DFT results

SrZrNb2O8 [C2] | PBE | formation energy per atom -2.96 eV/atom
Ge3SnSi2N8 [Pm] | LDA | formation energy per atom -0.66 eV/atom
ZnGeSn2O6 [R3] | PBE (remark: doubtful: it includes the strain energy of another functional's geometry) | formation energy per atom -1.34 eV/atom
VSnS3Se [Cm], atomically thin sheet, 1 layer | PBE+D3(BJ) | formation energy per atom -0.49 eV/atom
BaHfS3 [P3m1] | PET-OMat-S (machine-learned potential) | formation energy per atom -1.56 eV/atom
TiW4 [C2/m] | PBEsol | formation energy per atom -0.07 eV/atom
inverse perovskite Ba3PbO [Pm-3m] | PBE | formation energy per atom -1.36 eV/atom
WC-type NbN | PBEsol | formation energy per atom -1.37 eV/atom [measured: NbN (phase not stated): formation enthalpy -59 kcal/mol (298 K)]
ZrSn3S8 [C2/m] | r2SCAN+rVV10 (remark: doubtful: it includes the strain energy of another functional's geometry) | formation energy per atom -0.88 eV/atom
LuVS6 [Pm], atomically thin sheet, 1 layer | PBE+D3(BJ) | formation energy per atom -0.92 eV/atom
PdNiGe2 [Pmn21] | optB86b-vdW (remark: doubtful: it includes the strain energy of another functional's geometry) | formation energy per atom -0.35 eV/atom
Ti2CN [Pmmn] | PBE (remark: doubtful: it includes the strain energy of another functional's geometry) | formation energy per atom -1.34 eV/atom
TiCr2Si6 [C222] | LDA (remark: doubtful: it includes the strain energy of another functional's geometry) | formation energy per atom -0.40 eV/atom
ordered Sb2Se0.5S2.5 [Cm] | PBE+D3 | formation energy per atom -0.32 eV/atom
PdSn4 [Ccce] | LDA | formation energy per atom -0.26 eV/atom [measured: formation enthalpy -135 kJ/mol]
ordered Ge0.25Si0.75 [P3m1] | LDA | formation energy per atom 0.02 eV/atom
B27 TiSi | PET-OMat-S (machine-learned potential) | formation energy per atom -0.77 eV/atom [measured: formation enthalpy -159 kJ/mol]
Fe2Co6PdPtNi6 [I-42m] | PET-OMat-S (machine-learned potential) | formation energy per atom -0.02 eV/atom
Nb2Cd3SbP3 [R3m] | PET-OMAD-S (machine-learned potential) | formation energy per atom -0.02 eV/atom
Mg6TeSe5 [P31m] | r2SCAN+D3(BJ) | formation energy per atom -1.39 eV/atom
Hf2VS6 [C2/m] | MACE-MPA-0 (machine-learned potential) (remark: doubtful: it includes the strain energy of another functional's geometry) | formation energy per atom -1.27 eV/atom
HgZn3Te2Se2 [Cm] | r2SCAN | formation energy per atom -0.53 eV/atom
In6Ga6AsP2Sb9 [P1] | PET-MAD-S 1.6+D3(BJ) (machine-learned potential) | formation energy per atom -0.23 eV/atom
CuSnP2 [I-42d] | LDA (remark: doubtful: it includes the strain energy of another functional's geometry) | formation energy per atom -0.01 eV/atom